CuCrO2 (P63/mmc)
functional: TM
largest spin moment on one atom: 2.817 μB
observed: CuCrO2 (R-3m): ordered moment = 2.8 μB (for Cr, give or take 0.2, the largest moment of an elliptical helix, at 5 K, by neutron diffraction, on a single crystal)

triclinic Zn₃P₂O₈ (P1̄, no. 2), uniaxial strain ∥ [010]: -2.25%
functional: HSE
mean electron effective mass: 0.44 electron masses

V2MoSi2 (P4/mbm)
functional: GGA-PBEsol
formation energy: -0.49 eV per atom

ScMn2Ge4 (I4/mmm)
functional: MACE-MPA-0 (machine-learned potential)
remark: doubtful: the cell is unstable against strain in DFT
shear modulus (Hill average): 16.41 GPa
Young's modulus (Hill average): 46.03 GPa
elastic constant C11: 116.5 GPa
elastic constant C12: 93.96 GPa
elastic constant C13: 30.18 GPa
elastic constant C33: 167.6 GPa